Calculated properties

We ran PBEsol on Ni₄SiGe₃ (Pm) (-1.5% equibiaxial strain in (010)) and found that its N(E) within ~0.2 eV of E_F is 0.270 states/eV per atom, its total energy per atom referenced to zero strain is 2.908 meV atom⁻¹ and its average in-plane stress (σ_xx + σ_yy)/2 (tensile > 0) is -2.239 GPa.
We ran HSE06 on a sheet of TiHf₃Se₈ (in-plane uniaxial ε = +0.5%, ⊥ shortest lattice translation) and found that its E_vac − E_CBM is 5.01 eV.
When magnesium metastannate (MgSnO₃) (R3c) (under 5 GPa pressure) is calculated with PBE+D3(BJ), the calculated VBM–CBM gap is 2.30 eV. In the lab, MgSnO3 (phase not stated) shows an optical gap of 3.38 eV (film, direct allowed, spray-deposited from 1:1 Mg:Sn solution, annealed at 500 C, Tauc plot).
When NbTaCN (P3m1) (+1.2% equibiaxial strain in (0001)) is calculated with PBE, the a is 3.306 Å, the c is 5.817 Å, the calculated density is 9.043 g/cm3, the mean nearest-neighbour (NN) spacing is 2.044 Å, the minimum distance from C to its nearest neighbors is 2.039 Å and the distance from C to its farthest first-shell neighbor is 2.098 Å.
When GaN₅O₁₄ (I4̄) is calculated with rev-vdW-DF2, the mean atomic volume is 12.5 A^3/atom. As measured, GaN5O14 (C2) has a volume of 12.78 Å³/atom (173 K, diffraction).
We ran PBEsol on Al₄Ni₃ (C2/m) and found that its minimum distance from Al to its nearest neighbors is 2.375 Å and its distance from Al to its farthest first-shell neighbor is 2.491 Å.
We ran PBE on Sn2SSe (Pmm2) (+1.5% uniaxial strain along [001], other dimensions held) and found that its total energy per atom referenced to zero strain is 0.854 meV atom⁻¹ and its uniaxial stress (tension positive) is 0.679 GPa.
When MgCdS₂ (R3m) (+0.5% equibiaxial strain in (0001)) is calculated with AM05, the mean atomic volume is 24.4 A^3/atom.
We ran PBE on AgNiCu2Al4 (Pmmm) (+3% biaxial strain in the (001) plane) (remark: doubtful) and found that its total energy per atom referenced to zero strain is 8.832 meV atom⁻¹.
We ran HSE06 on SbGaS2Te (Imm2) and found that its calculated minimum direct band gap is 0.452 eV.
We ran r2SCAN on Zn₂Hg₂S₃Se (P3m1) (remark: doubtful: it includes the strain energy of another functional's geometry) and found that its enthalpy of formation is -0.56 eV atom⁻¹.
We ran PBE on NdSH (P4/nmm) and found that its total magnetic moment per atom is 1.00 μB/atom.
We ran PBEsol+SOC on GaLi (Fd3̄m) (lattice fixed to that of LiAl) (remark: doubtful) and found that its N(E) within ~0.2 eV of E_F is 0.160 states/eV per atom.
We ran r2SCAN on Cs₂ClBr (P4/mmm) (+1.5% equibiaxial strain in (001)) and found that its m_e* is 0.35 mₑ.
When a sheet of MoWSe₄ (in-plane ε_xx = ε_yy = -2.4%) is calculated with SevenNet-0 (machine-learned potential), the total energy per atom referenced to zero strain is 16.07 meV atom⁻¹ and the average in-plane stress (tensile positive) is -3.518 N/m.
When Ba2ZrTiO6 (P4/mmm) (-0.75% uniaxial strain along [110]) is calculated with MACE-MPA-0 (machine-learned potential), the total energy per atom referenced to zero strain is 0.587 meV atom⁻¹ and the uniaxial stress (tension positive) is -1.760 GPa.
We ran revPBE on SnPd₂Ge (Pmn2₁) and found that its N(E) within ~0.2 eV of E_F is 0.251 states/eV per atom.
We ran PBEsol on AlYO3 (P3m1) (+2% biaxial strain in the (0001) plane, other dimensions held) and found that its static ε_r is 14.3. As measured, unstrained AlYO3 (orthorhombic, Pnma) has a static permittivity of 16 (at 1 MHz).
We ran PBEsol on VHfSe₄ (Cmmm) and found that its distance from Hf to its farthest first-shell neighbor is 2.679 Å.
When Hf2ZrSSe5 (P3m1) (+0.8% biaxial strain in the (0001) plane) is calculated with PBE+D3(BJ) (remark: without LO-TO splitting), the ω_max(Γ) is 308 cm-1.
We ran PET-OMat-S (machine-learned potential) on Ga₂NiSe₄ (I4̄2m) and found that its enthalpy of formation is -0.41 eV atom⁻¹.
We ran GW (G0W0@PBE) on magnesium monoxide (MgO) (Pm3̄n) and found that its calculated VBM–CBM gap is 5.10 eV. Experimentally, MgO (Fm-3m) has a band gap of 7.7 eV (approximate).
When a sheet of WS2 (+0.5% uniaxial strain along a shortest lattice vector) is calculated with HSE06, the IP is 6.10 eV.
When t-zirconium(IV) oxide (+3.6% equibiaxial strain in (001)) is calculated with vdW-DF, the mean atomic volume is 12.7 A^3/atom. When unstrained ZrO2 (P42/nmc) is measured, the volume is 11.16 Å³/atom (diffraction).